Computed values

SevenNet-l3i5 (machine-learned potential) gives Cr3Fe4S8Ti in P-3m1, no. 164 (remark: not the ground state; doubtful: it relaxed to a cell whose proportions differ from the given one's by over 8%) an elastic constant C44 of 101.1 GPa, a highest zone-centre vibration of the computed cell of 419.5 cm⁻¹ and an energy of mixing from TiFeS2 and CrFeS2 in the P-3m1 structure of 5.369 meV/atom.
MACE-MPA-0+D3(BJ) (machine-learned potential) gives Ge3Si3N8 in R3 an elastic constant C44 of 105.0 GPa.
SevenNet-l3i5 (machine-learned potential) predicts that LiBiO3 (lithium bismuthate) in R-3, no. 148 has an elastic constant C44 of 4.77 GPa, a highest zone-centre vibration of the computed cell of 578.1 cm⁻¹ and a Poisson's ratio (Hill average) of 0.379.
SevenNet-0 (machine-learned potential) gives Li2NbO6Ta in R-3, no. 148 an elastic constant C44 of 93.68 GPa, a Poisson's ratio (Hill average) of 0.235, a longitudinal speed of sound in a polycrystal of 6.361 km/s, a transverse speed of sound in a polycrystal of 3.744 km/s and an elastic Debye temperature of 555.4 K.
SevenNet-l3i5 (machine-learned potential) gives FeGeTe4Tl2 in I-42m, no. 121 an elastic constant C44 of 6.64 GPa, a Poisson's ratio (Hill average) of 0.327, a longitudinal speed of sound in a polycrystal of 2.113 km/s, a transverse speed of sound in a polycrystal of 1.071 km/s and an elastic Debye temperature of 112.6 K.
PET-MAD-S 1.6+D3(BJ) (machine-learned potential) gives In2Al3As5 in R3m an elastic constant C44 of 29.23 GPa, a Poisson's ratio (Hill average) of 0.282 and a Vickers hardness (empirical estimate) of 4.986 GPa.
DFT-PBEsol predicts that ordered GeTe0.75S0.25 in R3m, no. 160 has an elastic constant C44 of 45.56 GPa, a highest zone-centre vibration of the computed cell of 231.6 cm⁻¹, an energy of mixing from GeTe and GeS in the R3m structure of 28.63 meV/atom, a Poisson's ratio (Hill average) of 0.236, a longitudinal speed of sound in a polycrystal of 3.788 km/s and a transverse speed of sound in a polycrystal of 2.227 km/s.
DFT-r2SCAN predicts that GaInO3 in R3c, no. 161 has an elastic constant C44 of 71.11 GPa, a Poisson's ratio (Hill average) of 0.309, a longitudinal speed of sound in a polycrystal of 6.480 km/s, a transverse speed of sound in a polycrystal of 3.407 km/s and an elastic Debye temperature of 510.2 K.
MACE-MPA-0 (machine-learned potential) predicts that ordered Mg0.5Cd0.5Te in I-42d, no. 122 has an elastic constant C44 of 17.30 GPa, a Poisson's ratio (Hill average) of 0.338, a longitudinal speed of sound in a polycrystal of 3.260 km/s, a transverse speed of sound in a polycrystal of 1.613 km/s and an elastic Debye temperature of 163.8 K.
SevenNet-0 (machine-learned potential) predicts that AsIn4P2Sb in R3m, no. 160 has an elastic constant C44 of 13.20 GPa, a Poisson's ratio (Hill average) of 0.336 and a Vickers hardness (empirical estimate) of 2.352 GPa.
DFT-PBE gives 2H-Si0.5Ge0.5 an elastic constant C44 of 44.76 GPa, a Poisson's ratio (Hill average) of 0.199, a longitudinal speed of sound in a polycrystal of 6.239 km/s, a transverse speed of sound in a polycrystal of 3.824 km/s and an elastic Debye temperature of 449.1 K.
PET-OMAD-S (machine-learned potential) gives CTiW in P3m1, no. 156 an elastic constant C44 of 80.32 GPa.
PET-MAD-S 1.6 (machine-learned potential) gives AlB5NP5 in P31m, no. 157 an elastic constant C44 of 115.3 GPa, a highest zone-centre vibration of the computed cell of 849.6 cm⁻¹, an energy of mixing from Al6P5N and B6P5N in the P31m structure of 131.6 meV/atom, a Poisson's ratio (Hill average) of 0.180, a Vickers hardness (empirical estimate) of 20.12 GPa and a longitudinal speed of sound in a polycrystal of 10.79 km/s.
MACE-MPA-0+D3(BJ) (machine-learned potential) predicts that SSb2Te2 in R3m, no. 160 has an elastic constant C44 of 28.50 GPa.
MACE-MPA-0 (machine-learned potential) predicts that NiZnAl4 in I422 has an elastic constant C44 of 35.54 GPa, a Poisson's ratio (Hill average) of 0.329, a longitudinal speed of sound in a polycrystal of 6.177 km/s, a transverse speed of sound in a polycrystal of 3.121 km/s and an elastic Debye temperature of 422.3 K.
EAM (force field) gives Co3NiPd4 in R-3m, no. 166 an elastic constant C44 of 53.66 GPa, a highest zone-centre vibration of the computed cell of 263.2 cm⁻¹, an energy of mixing from CoPd and NiPd in the R-3m structure of 0.403 meV/atom, a Poisson's ratio (Hill average) of 0.352, a longitudinal speed of sound in a polycrystal of 5.023 km/s and a transverse speed of sound in a polycrystal of 2.401 km/s.
SevenNet-l3i5 (machine-learned potential) gives In2Ni in I4/mcm, no. 140 an elastic constant C44 of 18.07 GPa, a Poisson's ratio (Hill average) of 0.372, a longitudinal speed of sound in a polycrystal of 3.619 km/s, a transverse speed of sound in a polycrystal of 1.632 km/s and an elastic Debye temperature of 206.5 K.
MACE-MPA-0 (machine-learned potential) gives CdMgO4Zn2 in P3m1, no. 156 an elastic constant C44 of 25.12 GPa.
PET-OMat-S (machine-learned potential) predicts that C4PbSi3 in P3m1, no. 156 has an elastic constant C44 of 99.84 GPa, a Poisson's ratio (Hill average) of 0.200, a longitudinal speed of sound in a polycrystal of 7.566 km/s, a transverse speed of sound in a polycrystal of 4.633 km/s and an elastic Debye temperature of 659.2 K.
DFT-r2SCAN gives chalcopyrite silver gallium telluride an elastic constant C44 of 24.21 GPa, a Poisson's ratio (Hill average) of 0.329, a longitudinal speed of sound in a polycrystal of 3.460 km/s, a transverse speed of sound in a polycrystal of 1.747 km/s and an elastic Debye temperature of 186.2 K. Experimentally, it has a longitudinal speed of sound of 2.99 km/s and a Debye temperature of 212 K (chalcopyrite).
PET-OMAD-S+D3(BJ) (machine-learned potential) predicts that AlGaInSb3 in P3m1, no. 156 has an elastic constant C44 of 20.54 GPa, a Poisson's ratio (Hill average) of 0.301, a Vickers hardness (empirical estimate) of 3.581 GPa, a longitudinal speed of sound in a polycrystal of 3.932 km/s, a transverse speed of sound in a polycrystal of 2.098 km/s and an elastic Debye temperature of 225.5 K.
DFT-PBE predicts that As3Ca2Rb5 in I4/mmm, no. 139 (remark: doubtful) has an elastic constant C44 of 8.89 GPa, a Poisson's ratio (Hill average) of 0.246, a longitudinal speed of sound in a polycrystal of 3.148 km/s, a transverse speed of sound in a polycrystal of 1.828 km/s and an elastic Debye temperature of 180.5 K.